Simulation summary

Within DFT-LDA, HfTaNb2N4 (space group P2/m, monoclinic) is found to have a V/N of 10.5 Å³ per atom.
Within PET-MAD-S 1.6 (machine-learned potential), high-temperature clinoenstatite (MgSiO3) (space group C2/c) (+2% uniaxial strain along [001]) is found to have a V/N of 10.9 Å³ per atom. Experimentally, unstrained MgSiO3 (Pbca) has a volume of 10.39 Å³/atom (diffraction).
MnFe2Ni9 (space group P-3m1) (-0.75% uniaxial strain along [1-100]) was studied in SevenNet-0 (machine-learned potential), where its V/N equals 11.1 Å³ per atom.
Within PET-MAD-S 1.6 (machine-learned potential), GaGe (space group P6_3mc, hexagonal) is found to have a V/N of 22.6 Å³ per atom.
Within r2SCAN meta-GGA, Al4NPAs2 (space group Cm, monoclinic) is found to have a V/N of 18.5 Å³ per atom.
SnGeTe2 (space group R-3m) (-2% biaxial strain in the (11-20) plane) was studied in MACE-MPA-0 (machine-learned potential), where its V/N equals 29.0 Å³ per atom.
Within SevenNet-0 (machine-learned potential), YFe3GaBi (space group P-6m2, hexagonal) (+3% axial strain in the [1-100] direction) is found to have a V/N of 18.0 Å³ per atom.
Hf3ZrS8 (space group C2/m) (+1.5% biaxial strain in the (100) plane) was studied in PBE+D3(BJ), where its V/N equals 22.1 Å³ per atom.